Calculated properties

crystal  space group  system  theory  remark  result  experiment
KP₂N₃F₂  P3̄1m  -  r2SCAN meta-GGA  -  net magnetization 0.00 μ_B/atom  -
CsSb₂F₇  C2  -  r2SCAN, at 0 K, by one route  -  spontaneous polarisation 22.3 μC/cm²  -
RbSmSe₂  R3̄m  -  r2SCAN meta-GGA  -  r2SCAN high-frequency relative permittivity 5.03  -
Ba₁₃Sn₈Si₆As₂₂  I4̄2m  -  r2SCAN+rVV10  without LO-TO splitting  highest-frequency Γ mode without LO–TO splitting 412 cm-1  -
Nb₂N₃  Immm  -  r2SCAN meta-GGA  -  calculated Eg 0.00 eV  -
AgHg₂Pt₃Se₆  P3̄m1  -  r2SCAN meta-GGA  -  E_form -0.34 eV/atom  -
η-Ta₂N₃  -  -  r2SCAN meta-GGA  -  mean atomic volume 9.9 Å3/atom  -
KTa(BO₃)₂  R3̄  temperature: 300  Boltzmann equation in PET-MAD, on a structure that the potential relaxed and DFT didn't  -  mean lattice thermal conductivity κL at 300 K (BTE, machine learning potential) 2.62 W/m-K; lattice thermal conductivity (LTC) along the highest-LTC direction, MLFF-based BTE, 300 K 3.43 W/m-K; lattice contribution to the thermal conductivity at 300 K, minimized over direction (Boltzmann equation, ML interatomic potential) 1.02 W/m-K; ratio of largest to smallest principal lattice thermal conductivity at 300 K from the phonon Boltzmann equation with a machine-learnt potential 3.36; direction-averaged LTC in the isotopically pure limit at 300 K (MLP-based phonon BTE) 2.65 W/m-K; MLIP-predicted mean relative line width of the phonon modes at 300 K from the Peierls-Boltzmann equation 3.9 %  -
Ti₆Si₂B  P6̄2m  -  r2SCAN meta-GGA  -  E_form -0.69 eV/atom  -
Hf₂PS  P6̄m2  -  r2SCAN meta-GGA  -  E_form -1.47 eV/atom  -
Cs₂Bi₂O₅  P4/mmm  -  r2SCAN, from the optical spectrum  -  ωp,intra 3.91 eV  -
Rb₂TeI₂Cl₄  P1̄  -  r2SCAN with spin-orbit coupling  -  spin splitting at the top of the valence band with the r2SCAN meta-GGA 0.000 meV; αR (VBM, r2SCAN) 0.00 eV Å; r2SCAN spin splitting at the conduction band minimum 0.000 meV; Rashba parameter at the conduction band minimum (r2SCAN) 0.00 eV Å; valence-band-edge valley splitting calculated with r²SCAN 0.000 meV  -
Ni₃P  R3  -  r2SCAN, from the Fermi surface  -  mean plasma energy ħω_p 2.45 eV  -
LiOCN  R3m  -  r2SCAN meta-GGA  -  theoretical density 1.88 g/cm3; energy relative to competing phases 102 meV atom⁻¹  -
MgGaCl3  R-3  -  vdW-DF3-opt2  -  E_form -1.57 eV/atom  -
AgScF₆  P1̄  -  r2SCAN+rVV10  -  E_form -2.63 eV/atom  -
GaAl(PO4)2  C2  -  r2SCAN meta-GGA  -  calculated Eg (direct) 5.74 eV  -
NaYTl2  Fm-3m  -  r2SCAN meta-GGA  -  phonon-limited resistivity at 300 K along the most conductive direction (r2SCAN) 16.63 μΩ·cm; resistivity anisotropy ρ_max/ρ_min (r2SCAN) 1; electrical resistivity due to phonon scattering at 77 K, calculated with Ziman's formula and the r2SCAN functional 3.75 μΩ·cm; phonon-limited (1/ρ)(dρ/dT) at T = 300 K from r2SCAN 0.34 % per K; Drude relaxation time at 300 K (r2SCAN) 12.0 fs; ħω_p (r²SCAN) 4.95 eV  -
CaNiIn₂  Cmcm  -  r2SCAN, from the optical spectrum  -  ωp,intra 4.64 eV  -
CdSnI4  R-3m  -  HSE06 hybrid DFT  -  calculated Eg (direct) 2.57 eV  -
Cs₂Ti₅O₁₁  C2/m  -  r2SCAN meta-GGA  -  net magnetization 0.00 μ_B/atom  -
Ba₃NTe  P6₃/mmc  -  GGA-PBE  -  net magnetization 0.07 μ_B/atom  -
LiCaBiTe  P4/nmm  -  r2SCAN+rVV10  -  E_form -1.11 eV/atom  -
MgAuGa  P-62m  -  r2SCAN meta-GGA  -  solar absorptance of a flat surface 28 %; plasmonic FOM (−Re ε/Im ε) at 633 nm 0.69; reflectivity R(λ = 633 nm) 66 %; visible light transmission (VLT) at 10 nm film thickness 23 %  -
double perovskite Sr₂LuTaO₆  -  -  r2SCAN meta-GGA  -  static dielectric constant κ 27.1  -
Sr₂Nb₅O₉  P4/mmm  -  r2SCAN+rVV10  -  E_form -2.85 eV/atom  -
Ni₃Pb₂Se₂ shandite  -  -  r2SCAN+rVV10  -  mean atomic volume 18.5 Å3/atom  volume = 18.59 Å³/atom (diffraction)
Li2Hg  P6/mmm  -  r2SCAN, from the optical spectrum  -  ωp,intra 7.10 eV  -
dolomite CaMg(CO3)2  R-3  -  HSE06 hybrid DFT  -  calculated Eg (direct) 7.68 eV  -
Ca₂ThS₃  P4/nmm  -  r2SCAN meta-GGA  -  net magnetization 0.00 μ_B/atom  -
Mo₂Si₃  I4/mmm  -  r2SCAN meta-GGA  -  mean atomic volume 13.6 Å3/atom  -
YRe₂AlC  Cmcm  -  r2SCAN meta-GGA  -  mean atomic volume 16.1 Å3/atom  -